According to SG4, ZrVAu [P4/nmm] (under 2.5 GPa) has a near-Fermi-level density of states (DOS, window half-width ≈ 0.2 eV) of 1.036 states/eV per atom.

According to DFT-r2SCAN, hexagonal FeGe [P6/mmm] (-1.2% uniaxial strain along [1-100]) has a near-Fermi-level density of states (DOS, window half-width ≈ 0.2 eV) of 0.526 states/eV per atom, a spin polarisation in the vicinity of the Fermi level of 2.22 %, a highest spin magnetic moment among all atomic sites of 2.375 μB, an E_strained − E_unstrained of 1.411 meV/atom and a stress along the uniaxial loading direction (positive for tension) of -2.647 GPa. In the lab, unstrained FeGe (P6/mmm) shows an ordered moment of 1.7 μB (for Fe, roughly).

At the DFT (LDA) level, SrAuSn [P4/nmm] (with the lattice vectors of SrRhSn) (remark: doubtful: the average over energy may be far from the value at the Fermi level itself, and can even change the other way) shows a near-Fermi-level density of states (DOS, window half-width ≈ 0.2 eV) of 0.635 states/eV per atom.

According to LAK, Sc2HfCu [P4/mmm] (uniaxial strain ε = +1% along [001]) has a near-Fermi-level density of states (DOS, window half-width ≈ 0.2 eV) of 0.988 states/eV per atom and a mean Fermi speed of 2.908 10⁵ m/s.

At the DFT-HSE06 level, phi-AgIn2 (-4.5% biaxial strain parallel to (110)) shows a near-Fermi-level density of states (DOS, window half-width ≈ 0.2 eV) of 0.302 states/eV per atom and a mean in-plane stress (negative in compression) of -4.916 GPa.

According to DFT (LDA), Nb3Te [Pm-3n] has a near-Fermi-level density of states (DOS, window half-width ≈ 0.2 eV) of 0.552 states/eV per atom.

According to DFT-r2SCAN, TaNbCu3In3 [P4mm] has a near-Fermi-level density of states (DOS, window half-width ≈ 0.2 eV) of 0.478 states/eV per atom.

According to DFT-PBEsol, MgCdHgCuO4 [Cm] has a near-Fermi-level density of states (DOS, window half-width ≈ 0.2 eV) of 0.193 states/eV per atom, a spin polarisation in the vicinity of the Fermi level of 53.84 % and a highest spin magnetic moment among all atomic sites of 0.545 μB.